First-principles data

## YScInN3 (space group Cm, No. 8)
PET-OMat-S (machine-learned potential) results
volume: 13.1 Å³ per atom

## ordered Sc0.75Ga0.25N (space group C2/m, No. 12)
HSE03 results
computed band gap: 1.44 eV

## In7P3Sb4 (space group R3m)
PET-MAD-S 1.6+D3(BJ) (machine-learned potential) results
volume: 30.3 Å³ per atom

## TiAl (space group P3m1, No. 156)
TPSS results
remark: doubtful: it includes the strain energy of another functional's geometry
formation enthalpy: -0.11 eV atom⁻¹
observed: TiAl (P4/mmm): formation enthalpy = -72.7 kJ/mol

## TiGeSiO6 (space group P2), -1% uniaxial strain along [010]
DFT (PBEsol) results
conduction-band effective mass: 2.83 m₀

## Si3CGe2 (space group P3m1, No. 156), -0.5% biaxial strain in the (10-10) plane
DFT (PBEsol) results
electronic density of states near the Fermi level (within about 0.2 eV): 0.142 states/eV per atom
elastic strain energy: 0.570 meV per atom
half-trace of the in-plane stress tensor (compression negative): -1.030 GPa

## Y3In4AlN8 (space group C222, No. 21)
DFT (PBEsol) results
largest Al–ligand distance in the first coordination shell: 2.236 Å

## Cu2MgSiO4 (space group P-3m1)
MACE-MPA-0 (machine-learned potential) results
bulk modulus B: 137 GPa

## LiMnF3 (space group R-3), -0.5% biaxial strain in the (11-20) plane
r2SCAN meta-GGA results
volume: 10.9 Å³ per atom

## BaCaRe2H18 (space group P-3m1, No. 164)
DFT (PBE) results
volume: 9.3 Å³ per atom

## ordered Ge0.1875Si0.8125 (space group Cm, No. 8)
DFT (PBE) results
a-axis lattice constant: 25.62 Å
lattice parameter b: 3.908 Å
lattice parameter c: 6.764 Å
density ρ: 2.870 g/cm³
avg. NN distance rNN: 2.380 Å
β angle of the conventional unit cell: 95.02 deg

## Sc4InGaN6 (space group C2/m, No. 12), -4.5% biaxial strain in the (001) plane, other dimensions held
DFT (PBE) results
remark: doubtful
orientationally averaged effective hole mass (harmonic average): 0.397 m₀
elastic strain energy: 77.11 meV per atom

## CaSO4 (space group F-43m, No. 216), +0.5% uniaxial strain along [001]
DFT (PBE) results
volume: 26.4 Å³ per atom
observed: unstrained CaSO4 (Cmcm): volume = 12.73 Å³/atom (diffraction)

## Mn2CoNiGe2 (space group P-6m2, No. 187)
MACE-MPA-0 (machine-learned potential) results
bulk modulus B: 134 GPa

## B5P3As2 (space group R3m), +1% biaxial strain in the (0001) plane
SCAN results
orientationally averaged effective hole mass (harmonic average): 0.274 m₀
elastic strain energy: 3.093 meV per atom
half-trace of the in-plane stress tensor (compression negative): 4.079 GPa

## Ga4TeSe2S (space group P3m1)
PBE+D3(BJ) results
computed lowest direct bandgap: 0.553 eV

## CuAu-type NiPt
DFT (PBE) results
volume: 13.4 Å³ per atom

## Ru3Pt (space group Pmm2, No. 25)
r2SCAN meta-GGA results
volume: 13.9 Å³ per atom

## ordered HfSi0.75Ge0.25 (space group P2/m, No. 10)
PET-OMat-S (machine-learned potential) results
G_VRH: 40.00 GPa
Young's modulus E in the Hill approximation: 107.8 GPa
ν (Hill average): 0.348
longitudinal sound speed in the polycrystalline material: 4.145 km s⁻¹
aggregate shear-wave velocity VS: 2.002 km s⁻¹
θD from the mean sound velocity: 255.1 K

## GaB3N2P2 (space group Imm2), +0.8% biaxial strain in the (010) plane
GFN1-xTB (tight binding) results
volume: 14.1 Å³ per atom

## Ga6Al2TeSe7 (space group P3m1, No. 156), +1% biaxial strain in the (10-10) plane
SevenNet-l3i5+D3(BJ) (machine-learned potential) results
elastic strain energy: 0.768 meV per atom
half-trace of the in-plane stress tensor (compression negative): 0.470 GPa

## W2Mo (space group P-3m1, No. 164), +1.5% biaxial strain in the (0001) plane
DFT (PBEsol) results
volume: 15.9 Å³ per atom

## LiZn2 (space group P63/mmc, No. 194), on the lattice of MgZn2
DFT (PBE) results
remark: doubtful
electronic density of states near the Fermi level (within about 0.4 eV): 0.293 states/eV per atom

## ZrTi3Si2Ge2 (space group Pmm2, No. 25), at 4 GPa
DFT-LDA results
computed band gap: 0.00 eV

## Cu3TaTe4 (space group P-43m, No. 215)
PET-OMat-S (machine-learned potential) results
lowest zone-center optical phonon frequency (negative if imaginary): 55.19 cm⁻¹

## SiBr4 (space group P21/c, No. 14), +1.5% biaxial strain in the (100) plane, other dimensions held
DFT-LDA results
conduction-band effective mass: 0.81 m₀

## ordered Si0.25Ge0.75 (space group P-6m2, No. 187)
DFT-LDA results
remark: without LO-TO splitting
highest-frequency Γ mode without LO–TO splitting: 464 cm⁻¹

## Mg6ZnO7 (space group C2/m)
DFT (PBEsol) results
remark: doubtful
orientationally averaged effective hole mass (harmonic average): 1.326 m₀

## BiAs (space group R3m, No. 160)
BLYP results
remark: doubtful: it relaxed to a cell whose proportions differ from the given one's by over 8%
computed band gap: 0.06 eV

## FeRhNi2 (space group Fm-3m)
MACE-MPA-0 (machine-learned potential) results
elastic constant C11: 156.4 GPa
elastic constant C12: 220.5 GPa
elastic constant C44: 104.2 GPa

## ε-FeSi (space group P213), +0.8% uniaxial strain along [001]
HSE06 hybrid DFT results
remark: doubtful: the step to a band edge, which was taken from another method's bands, may not hold here
computed lowest direct bandgap: 1.435 eV
observed: unstrained FeSi (cubic FeSi (B20), P213): smallest direct gap = 0.07 eV (single crystal, 7 K, spectroscopic ellipsometry)

## Cu2Al3 (space group P-3m1)
EAM (force field) results
lowest zone-center optical phonon frequency (negative if imaginary): 106.8 cm⁻¹